Calculated properties

half-Heusler TiRhSb [No. 216] by hybrid DFT (HSE06) -> theoretical band gap 1.48 eV
AsAgSe₂ [No. 166] by hybrid DFT (HSE06) -> theoretical band gap 0.37 eV [experiment: AsAgSe2 (rocksalt (B1), Fm-3m): band gap = 0.9 eV]
Zr₂WTiTe₈ [No. 12], nanosheet, 1L nanosheet by r²SCAN+rVV10 -> theoretical band gap 0.00 eV
(101) La₂Rh₂Pd surface [No. 127], 5.1 Å slab by r²SCAN+SOC -> theoretical band gap 0.00 eV
ZnCd5Be2S4Te4 [Cm] by PBE0 -> theoretical band gap 2.18 eV
Y₃Rh₂Au₃, film with its surfaces parallel to the (101̄0) planes, approximately 12 Å thick, indexed in the ordered unit cell, with Co on the outermost Rh sites by HISS -> theoretical band gap 0.00 eV
Ag5Al [P-62m], (10-10) surface, 12.8 Å film by hybrid DFT (HSE06) -> theoretical band gap 0.00 eV
(111) Ti₆CSb₂ surface [No. 225], 9.6 Å slab by DFT (r2SCAN) -> theoretical band gap 0.00 eV
CaZnPb [No. 186] by DFT (PBEsol) -> theoretical band gap 0.00 eV
ZrPdSb [No. 62] by hybrid DFT (HSE06) -> theoretical band gap 0.00 eV
(010) Hf₃NbCN₂ surface [No. 44], 11.3 Å slab by GAM -> theoretical band gap 0.00 eV
RhPt2Pd8 [C2/m], (110) surface, 11.2 Å film by hybrid DFT (HSE06) -> theoretical band gap 0.00 eV
CdInGaGeN₄ [No. 82] by HSEsol -> theoretical band gap 1.84 eV
(112̄0) 211 MAX phase Hf₂AlC surface, 8.1 Å slab by hybrid DFT (HSE06) -> theoretical band gap 0.00 eV
(001) DySe surface [No. 225], 11.5 Å slab by DFT (PBEsol) -> theoretical band gap 0.00 eV
Ni₅Pd₃Cu₄Sn₄ [No. 47] by hybrid DFT (HSE06) -> theoretical band gap 0.00 eV
(010) AgCu₂AuSn₂ surface [No. 63], 18.9 Å slab by HISS -> theoretical band gap 0.00 eV
Pd₂Au₆Al, film with its surfaces parallel to the (100) planes, approximately 14 Å thick, indexed in the ordered unit cell, with Ag on the outermost Au sites by DFT (PBEsol) -> theoretical band gap 0.00 eV
CdSiN2 [I-42d] by hybrid DFT (HSE06) -> theoretical band gap 3.04 eV
(010) VCoNi₂Si₅ surface [No. 44], 7.6 Å slab by DFT (r2SCAN) -> theoretical band gap 0.00 eV
(112̄0) Cd₂Zn₂Se₃Te surface [No. 160], 6.3 Å slab by HISS+SOC -> theoretical band gap 2.60 eV
(110) Sr₂MgSn surface [No. 225], 17.0 Å slab by DFT (r2SCAN) -> theoretical band gap 0.00 eV
WSSe [No. 62], nanosheet, 3 monolayers by HISS -> theoretical band gap 1.86 eV [experiment: WSSe (P3m1): optical gap = 1.89 eV (film, 1 layer, 4 K, reflectance contrast and photoluminescence)]
CoAuSn₄, film with its surfaces parallel to the (101̄0) planes, ~8 Å thick ({211} of the parent cubic lattice), outermost Sn replaced by Sb by hybrid DFT (HSE06) -> theoretical band gap 0.00 eV